We ran GW (G0W0 from r2SCAN) on Mg₂CdZn₂Se₅ (#160) (+1% biaxial strain in the (0001) plane) and found that its theoretical smallest valence-to-conduction band gap at the same k-point is 2.426 eV.
We ran WC on La₂YAlO₆ (#148) and found that its E_form is -3.58 eV atom⁻¹.
We ran r2SCAN+rVV10 on AlB2-type WB₂ (#191) and found that its mean atomic volume is 8.7 Å³/atom. Experimentally, WB2 (P6/mmm) has a volume of 8.03 Å³/atom (diffraction).
We ran hybrid DFT (HSE06) on Ac₂O₃ (#164) (at 4 GPa) and found that its theoretical smallest valence-to-conduction band gap at the same k-point is 5.309 eV.
We ran DFT (r2SCAN) on Cd₂Sn₂NAs₃ (#5) and found that its E_form is -0.05 eV atom⁻¹.
When SrGeAs2O8 (C2/m) is calculated with MACE-MPA-0 (machine-learned potential), the lowest Γ-point phonon frequency excluding acoustic modes (imaginary reported as negative) is -30.78 cm^-1.
When Li₂TlI₃ (#115) (at 4 GPa) is calculated with DFT (LDA), the mean atomic volume is 27.7 Å³/atom.
When LaNiAl₃ (#107) is calculated with DFT (PBEsol), the electrical resistivity at 300 K is 24.9 μΩ·cm.
When MgZnSeTe (#9) is calculated with PET-OMat-S (machine-learned potential), the mean atomic volume is 28.4 Å³/atom.
We ran LDA+SOC on SnGe5P6 (Cm) (at 3 GPa) and found that its DOS near E_F (about ±0.4 eV) is 0.108 states/eV per atom.
We ran DFT (LDA) on W₂RuCuAl₈ (#149) and found that its mean atomic volume is 14.3 Å³/atom.
We ran DFT (r2SCAN) on In₃Ga₃Sb₂P₄ (#8) and found that its directional harmonic mean hole mass ⟨1/m_h*⟩⁻¹ is 0.162 mₑ, its maximum zone-centre vibrational frequency of the computational cell is 342.9 cm^-1 and its mixing energy relative to InGaP₂ and InGaSb₂ in the Cm structure is 47.56 meV/atom.
When Nb₂O₅ (#12) (+1% uniaxial strain along [001]) is calculated with DFT (PBEsol) (remark: without LO-TO splitting), the ω_max(Γ) is 949 cm^-1. In the lab, unstrained Nb2O5 (N, C2/m) shows a highest zone-centre phonon of 995 cm⁻¹ (298 K).
We ran DSH on MgS (P42/mnm) (-1% biaxial strain in the (110) plane) and found that its theoretical band-gap energy is 5.54 eV.
When SrCaAuSb (#216) is calculated with DFT (LDA), the theoretical smallest valence-to-conduction band gap at the same k-point is 0.479 eV.
When Ti₄O (#221) is calculated with MACE-MPA-0 (machine-learned potential), the lowest Γ-point phonon frequency excluding acoustic modes (imaginary reported as negative) is 85.42 cm^-1.